DFT results

## PbCdTe2 (space group I4/mcm)
GLLB-SC results
computed minimum direct band gap: 0.934 eV

## NbO (space group Pm-3m), -1% biaxial strain in the (001) plane
MACE-MPA-0 (machine-learned potential) results
strain energy per atom: 4.211 meV per atom
average of the two in-plane principal stresses (tension taken as positive): -5.442 GPa

## Li<sub>2</sub>PdH<sub>4</sub> (space group I4/mmm, tetragonal)
PBE results
a-axis length: 4.840 Å
c: 5.658 Å
density: 3.116 g/cc
nearest-neighbor distance averaged over all atoms: 1.810 Å
shortest Pd–neighbor distance in the first coordination shell: 1.646 Å
largest Pd–ligand distance in the first coordination shell: 1.646 Å

## CuI (cuprous iodide), 2D sheet, -1.5% in-plane uniaxial strain perpendicular to the shortest lattice vector
HSEsol results
E<sub>vac</sub> − E<sub>CBM</sub>: 2.41 eV

## half-Heusler NbRuSb
r2SCAN results
remark: without LO-TO splitting
highest Γ-point phonon frequency: 230 1/cm

## FeCo2Pt (space group Pmm2)
PBEsol results
a-axis length: 2.627 Å
unit-cell parameter b: 4.139 Å
c: 4.391 Å
density: 12.83 g/cc
nearest-neighbor distance averaged over all atoms: 2.506 Å
shortest Fe–neighbor distance in the first coordination shell: 2.470 Å

## Ta<sub>2</sub>WSi<sub>6</sub> (space group C222, orthorhombic)
PBEsol results
formation energy per atom: -0.51 eV per atom

## AlBN2, sheet
r2SCAN results
remark: without LO-TO splitting
highest Γ-point phonon frequency: 1288 1/cm

## face-centered cubic antimony
PBEsol results
computed energy gap: 0.00 eV
expt.: Sb (amorphous): band gap = 0.1 eV

## ordered Hf<sub>0.5</sub>Zr<sub>0.5</sub>S<sub>1.5</sub>Se<sub>0.5</sub> (space group P3m1, trigonal), +3.6% (0001) biaxial strain
PBE+D3(BJ) results
lattice strain Δd/d<sub>0</sub> of the (0001) planes: -1.622 %

## NbPbSi<sub>2</sub>Ge<sub>4</sub> (space group Pm, monoclinic)
PBE results
density: 6.033 g/cc
nearest-neighbor distance averaged over all atoms: 2.525 Å
a-axis length: 8.304 Å
unit-cell parameter b: 3.867 Å
c: 11.57 Å
lattice angle β of the conventional cell: 106.6 deg

## BiSb<sub>3</sub>Se<sub>3</sub>Te<sub>3</sub> (space group R3m, rhombohedral), -0.75% (001) biaxial strain
r2SCAN+D3(BJ) results
mean atomic volume: 30.1 A^3/atom

## YNi2B2C (space group I4/mmm)
PBE results
density of states within about 0.2 eV of the Fermi energy: 0.503 states/eV per atom

## TiSiC<sub>2</sub> (space group P6<sub>3</sub>mc, hexagonal), ε_[0001] = +0.8%, uniaxial
PBEsol results
computed energy gap: 0.98 eV

## ordered Ba<sub>0.5</sub>Ca<sub>0.5</sub>ZrO<sub>3</sub> (space group P4/mmm, tetragonal)
MACE-MPA-0 (machine-learned potential) results
mean atomic volume: 14.9 A^3/atom

## Sr<sub>3</sub>Ti<sub>2</sub>HfO<sub>9</sub> (space group P4/mmm, tetragonal), +2.25% equibiaxial strain in (001), other strain components zero
PBE results
electron effective mass m*: 0.69 m0

## InGaTiAs3 (space group P3m1)
PBE results
net magnetic moment μ: 0.16 μB per atom

## Bi2FeAlO6 (space group R3), +1% uniaxial strain along [0001]
PBE results
remark: doubtful
hole eff. mass (directional harmonic avg.): 5.242 m0

## LaYS<sub>3</sub> (lanthanum yttrium sulfide) (space group P3m1, trigonal)
PBE results
remark: without LO-TO splitting
highest Γ-point phonon frequency: 279 1/cm

## ordered Mo<sub>0.5</sub>W<sub>0.5</sub>N (space group P-6m2, hexagonal), +2% (0001) biaxial strain
PET-OMat-S (machine-learned potential) results
strain energy per atom: 12.98 meV per atom
average of the two in-plane principal stresses (tension taken as positive): 9.742 GPa

## cubic cadmium telluride, ε_[111] = +2.4%, uniaxial
GLLB-SC results
computed minimum direct band gap: 1.212 eV
expt.: unstrained CdTe (F-43m): band gap = 1.56 eV (bulk)

## ordered CdS<sub>0.8</sub>Se<sub>0.2</sub> (space group R3m, rhombohedral), +1.6% (10-10) biaxial strain
PBEsol results
strain energy per atom: 2.862 meV per atom
average of the two in-plane principal stresses (tension taken as positive): 1.253 GPa

## ordered Hg<sub>0.8</sub>Mg<sub>0.2</sub>Se<sub>0.2</sub>Te<sub>0.8</sub> (space group I-4, tetragonal), ε_[110] = -0.75%, uniaxial
PBE results
strain energy per atom: 0.152 meV per atom
uniaxial normal stress (compression negative): -0.187 GPa

## ordered MoS<sub>1.5</sub>Te<sub>0.5</sub> (space group P3m1, trigonal), -3% (0001) biaxial strain
vdW-DF2 results
electron effective mass m*: 0.57 m0

## β-pearl ash, ε_[010] = +0.5%, uniaxial
r2SCAN results
a-axis length: 5.590 Å
unit-cell parameter b: 10.10 Å
c: 6.725 Å
density: 2.463 g/cc
nearest-neighbor distance averaged over all atoms: 1.773 Å
shortest O–neighbor distance in the first coordination shell: 1.297 Å
expt.: unstrained K2CO3 (P21/c): density = 2.43 g/cm³ (298 K)

## Al<sub>3</sub>PAs<sub>2</sub> (space group Cmc2<sub>1</sub>, orthorhombic), +3% [010] uniaxial strain, lateral dimensions fixed
PET-OMat-S (machine-learned potential) results
strain energy per atom: 7.967 meV per atom
uniaxial normal stress (compression negative): 3.711 GPa

## Ga<sub>2</sub>NP (space group Amm2, orthorhombic)
rVV10 results
computed energy gap: 0.00 eV

## TiPtSi (space group Pnma, orthorhombic), +0.8% (001) biaxial strain
PBE results
a-axis length: 6.425 Å
unit-cell parameter b: 3.847 Å
c: 7.355 Å
density: 9.903 g/cc
nearest-neighbor distance averaged over all atoms: 2.485 Å
shortest Ti–neighbor distance in the first coordination shell: 2.648 Å
expt.: TiPtSi (Pnma): a = 6.335, b = 3.801, c = 7.336 Å (powder XRD, on the paper's own axes)

## ordered GaP<sub>0.25</sub>As<sub>0.75</sub> (space group Amm2, orthorhombic)
GFN1-xTB (tight binding) results
mean atomic volume: 23.6 A^3/atom

## cubic diamond (carbon), -1.5% (001) biaxial strain
r2SCAN results
mean atomic volume: 5.5 A^3/atom
expt.: unstrained C (Fd-3m): volume = 5.67 Å³/atom (diffraction)

## SnWO<sub>5</sub> (space group Cm, monoclinic)
r2SCAN results
computed energy gap: 2.54 eV

## BiSbSTe<sub>2</sub> (space group R3m, rhombohedral)
PET-OMat-S+D3(BJ) (machine-learned potential) results
second-order elastic constant C<sub>44</sub>: 20.86 GPa
Poisson's ratio (Hill): 0.312